crystal  symmetry  system  functional  remark  result  measured
In2TeS2  Cc  (110) surface  r2SCAN+rVV10  may be polar  surface energy σ 0.50 J m-2  -
B12 O54 Pd1 S11  P1, No. 1  -  r2SCAN+rVV10  -  ΔH$_f$ -1.68 eV atom⁻¹  -
Zn2SnGeN4  Pmn21  -  HSE06 with spin-orbit coupling where it matters, at 300 K  -  HSE06 electron DOS mass 0.17 m₀  -
Er3 Ga8 Rh3  Immm, No. 71  nitrogen at an interstitial site (N$_{i}$)  r²SCAN  4f moments left out  binding energy (BE) of one additional N atom 0.10 eV; relaxation volume of one N interstitial 8.5 Å3; net spin moment change of the simulation cell after inserting one nitrogen atom 0.00 μB  -
cubic perovskite CsMgF$_3$  -  -  HSE06  -  theoretical band gap 9.09 eV  -
wurtsalt ZnZrN$_2$  -  -  HSE06+D3  -  average volume per atom 11.9 A^3/atom  -
L21 Fe$_2$MnSi  -  -  r²SCAN  -  average volume per atom 10.8 A^3/atom  volume = 10.92 Å³/atom (diffraction)
Hg1 Mg3 Te16 Zn12  I$\bar{4}$m2, No. 119  -  a fit to the RPA's screening (on r2SCAN's bands)  -  inverse screening length 1.15 Å⁻¹  -